Bi4Te3SSe2 in Pm, -3% uniaxial strain along [001] / PET-MAD-S 1.6+D3(BJ) (machine-learned potential) / energy relative to the unstrained cell 2.294 meV/atom / uniaxial stress, positive in tension -0.799 GPa
Ni2MgGe in Fm-3m / MACE-MPA-0 (machine-learned potential) (remark: without LO-TO splitting) / highest zone-center phonon frequency 299 cm-1
RuO2, sheet / DFT-LDA / density of states within about 0.2 eV of the Fermi level 0.974 states/eV per atom / mean in-plane Young's modulus of the sheet 38.99 N/m
LaPdFeGe2 in F222, -1.6% biaxial strain in the (001) plane / PET-OMat-S (machine-learned potential) / energy relative to the unstrained cell 2.783 meV/atom / mean in-plane stress, positive in tension -1.391 GPa
CdHgTe2 in R3m / r²SCAN / formation energy -0.38 eV/atom
CdCuPF in P-6m2 / PET-MAD-S 1.6 (machine-learned potential) / lowest optical phonon at the zone centre (negative if imaginary) 46.26 cm⁻¹
copper antimony ditelluride in R-3m / GGA-PBEsol / formation energy -0.02 eV/atom
Ga3Al2As4P in R3m / GFN1-xTB (tight binding) / elastic constant C44 27.31 GPa / Poisson's ratio (Hill average) 0.286 / Vickers hardness (empirical estimate) 4.578 GPa / longitudinal speed of sound in a polycrystal 4.830 km/s / transverse speed of sound in a polycrystal 2.645 km/s / elastic Debye temperature 309.9 K
Zn2Sn2C3 in R3m / GGA-PBEsol / formation energy 0.88 eV/atom
14H-silicon carbide, (10-10)-plane biaxial strain: +1% / r²SCAN / hole mass (harmonic mean over directions) 0.645 m_e / energy relative to the unstrained cell 3.588 meV/atom / mean in-plane stress, positive in tension 5.575 GPa; vs measured: SiC (6H, P63mc): hole mass = 1 m_e (p-type, Hall measurements)
tausonite (strontium titanate) / GGA-PBEsol / lowest optical phonon at the zone centre (negative if imaginary) -73.00 cm⁻¹ / mean electronic relative permittivity 6.303; vs measured: electronic permittivity = 5.2 (perovskite)
Y2ScAlN4 in R3m / GGA-PBE (remark: doubtful: the gap is so narrow that the bands may be inverted) / mean electron effective mass 0.23 m_e
Ba3ZrTi2O9 in P4mm / r²SCAN (remark: doubtful) / shortest distance from O to its first shell of neighbours 1.888 Å / longest distance from O to its first shell of neighbours 2.089 Å
antifluorite rubidium telluride / GGA-PBEsol / theoretical smallest direct gap 2.138 eV
chromium niobate in Cmmm, +0.75% uniaxial strain parallel to [010] / GGA-PBE / volume 11.1 Å³/atom
Si2GeSn in Cm / r2SCAN+rVV10 / theoretical band gap 0.00 eV
ScNbMnCo in P4mm / GGA-PBE (remark: doubtful) / density of states within about 0.2 eV of the Fermi level 0.436 states/eV per atom
VWO5 in I4mm, 4.5 GPa / GGA-PBE / density of states within about 0.2 eV of the Fermi level 0.304 states/eV per atom
CuAu-ordered Ga2AsP in P-4m2 / PW91 / mean electron effective mass 0.05 m_e
HgZnS2 in Cm, (001)-plane biaxial strain: -0.8% / GGA-PBE / hole mass (harmonic mean over directions) 0.177 m_e / energy relative to the unstrained cell 0.813 meV/atom / mean in-plane stress, positive in tension -0.633 GPa
MgZn3O4 in Pmc21, Pmc21 order with 33% unlike pairs / HSEsol / theoretical band gap 2.76 eV; vs measured: Mg0.25Zn0.75O (alloy, wurtzite, P63mc): band gap = 3.8 eV (film, 300 K, optical absorption)
rhombohedral antimony, +1% uniaxial strain parallel to [11-20] / PET-OMAD-S (machine-learned potential) / volume 29.9 Å³/atom; vs measured: unstrained Sb (R-3m): volume = 29.99 Å³/atom (78 K, diffraction)
zincospiroffite (Zn2Te3O8) / MACE-MPA-0 (machine-learned potential) / volume 15.5 Å³/atom; vs measured: volume = 14.82 Å³/atom (diffraction)
Fe6CoNi5 in P4/mmm / MACE-MPA-0 (machine-learned potential) / lowest optical phonon at the zone centre (negative if imaginary) 97.71 cm⁻¹
Ga4SeS3 in P3m1 / PBE+D3(BJ) / volume 22.5 Å³/atom
Al2B2N3P in P3m1 / PET-OMat-S (machine-learned potential) / bulk modulus 189 GPa
HfZr4O10 in I4/m, (001)-plane biaxial strain: +1.5% / GGA-PBEsol / strain normal to the (001) plane -0.552 %
SiGe5N8 in I-4, +1.5% biaxial strain in the (001) plane / GGA-PBEsol / theoretical smallest direct gap 1.989 eV
ScGaN2 in R-3m / GGA-PBEsol (remark: without LO-TO splitting) / highest zone-center phonon frequency 638 cm-1
MgCdNF in P3m1 / MACE-MPA-0 (machine-learned potential) / volume 16.2 Å³/atom
Ni3CuAl4 in R-3m, +2% biaxial strain in the (0001) plane / GGA-PBEsol / theoretical band gap 0.00 eV
NbReS3Te in P3m1 / PBE+D3(BJ) / volume 18.8 Å³/atom